First-principles data

| Formula | Space group | measured | Theory | Result |
|---|---|---|---|---|
| rhombohedral KScS₂ | R3̄m, rhombohedral | - | HSE06 | calculated least direct gap 3.70 eV |
| EuSiO3 | Pm-3m | - | r2SCAN+U, with Eu²⁺ and U = 5 eV | position of the lowest empty 4f level by r2SCAN+U 12.9 eV; position of the highest filled 4f level by r2SCAN+U 2.8 eV |
| tetragonal RbZn₄SbAs₂ | P4/mmm, tetragonal | - | r2SCAN | volume 23.8 Å³ per atom |
| orthorhombic AgAuS | Cmcm, orthorhombic | AgAuS (petrovskaite): density 9.44 g/cm³ (X-ray density) | r2SCAN+rVV10 | density 9.23 g/cm³; energy above competing phases 9 meV/atom; cohesive energy 3.45 eV/atom |
| TcSb | P63/mmc | - | r2SCAN | shear modulus 65 GPa; Young's modulus 172 GPa |
| monoclinic Cs₅V₃F₁₁ | C2/m, monoclinic | - | r2SCAN+U | density 4.50 g/cm³ |
| FeV3O6 | R3 | - | r2SCAN+U | net moment 0.10 μB per atom |
| cubic barium tin oxide | - | volume 13.87 Å³/atom (diffraction) | r2SCANh | volume 14.0 Å³ per atom |
| orthorhombic Y₂Pt | Pnma, orthorhombic | - | r2SCAN | bulk modulus 74 GPa |
| trigonal IrTeI | P3m1, trigonal | - | HSE06 | calculated least direct gap 1.58 eV |
| 2H-tungsten telluride | - | WTe2 (1T', 6-layer polytype): band gap 0.06 eV (quantum spin Hall monolayer on bilayer graphene/6H-SiC, ARPES) | HSE06 | calculated band gap 1.25 eV |
| Ta3Os3Be2Si | P-62m | - | r2SCAN | volume 13.5 Å³ per atom |
| orthorhombic SrBiO₂I | Cmcm, orthorhombic | - | r2SCANh | net moment 0.00 μB per atom |
| orthorhombic ScNiP | Pnma, orthorhombic | - | r2SCAN | net moment 0.00 μB per atom |
| tetragonal europium disilicide | I4₁/amd, tetragonal | - | r2SCAN | energy of formation -0.57 eV per atom |
| Sr2CrVO6 | Fm-3m | - | r2SCAN | volume 11.3 Å³ per atom |
| monoclinic LiGa₂BrCl₆ | C2, monoclinic | - | r2SCAN+rVV10 | shear modulus 5.1 GPa; Young's modulus 13 GPa |
| rhombohedral Sr₂BiI₂ | R3̄m, rhombohedral | - | r2SCAN+D3 | energy of formation -1.47 eV per atom |
| tetragonal K₂Sr₂CuO₂F₄ | I4/mmm, tetragonal | - | r2SCAN | net moment 0.00 μB per atom |
| orthorhombic CaBi₃O₄Te₂ | Cmcm, orthorhombic | - | r2SCAN | energy of formation -1.35 eV per atom |
| tetragonal Sr₇Fe₂O₁₀ | I4/mmm, tetragonal | - | r2SCAN+U | density 4.99 g/cm³; energy above competing phases 27 meV/atom |
| orthorhombic Li₇GaSi₂ | Amm2, orthorhombic | - | the RPA on formation and cohesion (on PBEsol's orbitals) | formation energy by the RPA -0.27 eV per atom; cohesive energy by the RPA 2.43 eV per atom |
| hexagonal BaAuAs | P6₃/mmc, hexagonal | - | r2SCAN | density 8.22 g/cm³; cohesive energy 3.86 eV/atom; states at Fermi level 0.04 per eV per atom |
| monoclinic AgAuI₂ | C2/m, monoclinic | - | r2SCAN+rVV10 | energy of formation -0.10 eV per atom |
| rhombohedral calcium bromide iodide | R3̄, rhombohedral | - | PBE | density 2.46 g/cm³; energy above competing phases 30 meV/atom; cohesive energy 3.36 eV/atom |
| Zr3N4 | C2/m | Zr3N4 (cubic (c-Zr3N4), I-43d): density 7.15 g/cm³ | PBE | density 5.08 g/cm³; energy above competing phases 37 meV/atom; cohesive energy 7.17 eV/atom |
| PaPtGe | P63mc | - | r2SCAN | largest atomic moment 0.81 μB; magnetisation 0.00 T; size of the spin polarisation at Fermi level 0.0 %; lead of parallel spins over the best other order -8.6 meV per magnetic atom |
| tetragonal cesium tetrachlorochromate(II) | I4₁md, tetragonal | - | PBE | energy of formation -1.45 eV per atom |
| Ba2PdSi2O7 | P-421m | - | r2SCAN | net moment 0.00 μB per atom |
| orthorhombic NiAlBO₄ | Imma, orthorhombic | - | r2SCAN+U | net moment 0.00 μB per atom |
| MnAl3 | Pm-3m | - | r2SCAN | largest atomic moment 3.35 μB; magnetisation 0.00 T; size of the spin polarisation at Fermi level 0.0 %; lead of parallel spins over the best other order -67.3 meV per magnetic atom |
| tetragonal Ta₄CoRu₂Os | I4/mmm, tetragonal | - | r2SCAN | calculated band gap 0.00 eV |